Calculations on the Cuᵢ⁰ defect in Ga₅InPAs₅ [P3m1] (36-atom supercell, elemental reference states) with PET-OMat-S (machine-learned potential) yield an E_f of 1.26 eV.
Calculations on the (010) surface of PtPdSi2 [P21/m] (3.6 Å film) with GGA-PBEsol yield a theoretical electronic band gap of 0.00 eV.
Calculations on Cd₃Ca [Pm3̄m] with GGA-PBEsol yield an average volume per atom of 23.6 Å³/atom.
With DFT-LDA, we obtain for PtNiGe2 [Pmc21] an average volume per atom of 14.3 Å³/atom.
With GGA-PBE, we obtain for CoFeTi₂ [P4/mmm] a cell parameter a of 4.208 Å and a cell length c of 2.959 Å.
With GGA-PBEsol, we obtain for ordered AlAs₀.₅P₀.₅ [P4̄m2] (remark: doubtful) a static dielectric constant ε0 of 11.0.
With GGA-PBE, we obtain for the Al_Pb defect in PZT 50/50 [P4mm] (substitution level 1/6) (remark: doubtful: the moment doesn't fit the electron count, so bands are partly filled on this k-mesh) a theoretical widest band gap in the vicinity of the Fermi level of 2.410 eV and a theoretical highest occupied to lowest unoccupied eigenvalue gap of 0.000 eV.
Calculations on the (11-20) surface of LaYO3 [P3m1] (7.6 Å film) with GGA-PBE yield a mean nearest-neighbour (NN) spacing of 2.225 Å, a slab thickness between the outermost nuclei of 5.987 Å and a shortest interatomic distance of 2.154 Å.
With MACE-MPA-0 (machine-learned potential), we obtain for HfZrSi2 [P21/m] a heat of formation of -0.89 eV per atom.
Calculations on a (101̄0)-oriented surface of In₅Mg [P6̄2m] (15.1 Å thick film) with r²SCAN yield an electron work function of 3.96 eV.
Calculations on RuScP [P6̄2m] with GGA-PBE yield a cell parameter a of 6.561 Å and a cell length c of 3.633 Å.
With GGA-PBE, we obtain for η-Sn₄Au [Ccce] a cell parameter a of 6.670 Å, a unit-cell parameter b of 11.96 Å and a cell length c of 6.553 Å. Experiment gives it a = 6.516 Å (298 K, Bond X-ray diffractometry, on the paper's own axes).
With PBE+D3(BJ), we obtain for the Br_Se defect in antimony selenoiodide [Pnma] (substitution level 1/8) a cell parameter a of 8.615 Å, a unit-cell parameter b of 4.132 Å, a cell length c of 10.46 Å, a mean dopant–neighbour distance over the 3 closest atoms of 2.962 Å and a per-atom volume change ΔV/V0 of 0.900 %.
With BLYP, we obtain for the (100) surface of TiSi [Cmmm] (3.6 Å film) (remark: doubtful) a D(E) averaged from about 0.2 eV below to about 0.2 eV above EF of 0.772 states/eV per atom.
With HSE06@PBE, we obtain for a (001)-oriented surface of rutile hafnium oxide (6.4 Å thick film) a theoretical smallest direct gap of 5.824 eV. Measurements on bulk HfO2 (phase not stated) find a smallest direct gap of 5.9 eV.
With GGA-PBE, we obtain for a (112̄0)-oriented surface of Mg₂AsCl [R3m] (10.9 Å thick film) (remark: doubtful: it includes the strain energy of another functional's geometry) a γ_surf of -0.03 J/m².
Calculations on the (001) surface of Co5Ni [P2/m] (6.0 Å film) with GGA-PBEsol yield a mean nearest-neighbour (NN) spacing of 2.421 Å, a slab thickness between the outermost nuclei of 3.939 Å and a shortest interatomic distance of 2.420 Å.
With GGA-PBEsol, we obtain for Ca₂SbCl [P3m1] a conduction-band effective mass of 0.34 m₀.
Calculations on a (010)-oriented surface of ordered PtGe₀.₅Si₀.₅ [Pmc2₁] (6.0 Å thick film) with GGA-PBEsol yield a γ_surf of 1.94 J/m².
Calculations on ordered InSe₀.₅S₀.₅ [Pm] with PBEsol+D3(BJ) yield a theoretical smallest direct gap of 0.560 eV.
With SCAN, we obtain for a (110)-oriented surface of chalcopyrite copper indium sulfide [I4̄2d] (7.8 Å thick film) an E_vac − E_VBM of 5.24 eV. Measurements on CuInS2 (I-42d) find an ionisation energy of 5.05 eV.
Calculations on a (101̄0)-oriented surface of Ni₂CoSi₆ [P3̄m1] (9.8 Å thick film) with vdW-DF yield an electron work function of 4.71 eV.
Calculations on the (11-20) surface of HfTaC2 [R-3m] (9.6 Å film) with GGA-PBE yield an electron work function of 3.44 eV.
Calculations on ordered W₀.₆Mo₀.₄N [Cm] with r²SCAN yield a cell parameter a of 7.561 Å, a unit-cell parameter b of 2.858 Å and a cell length c of 9.963 Å.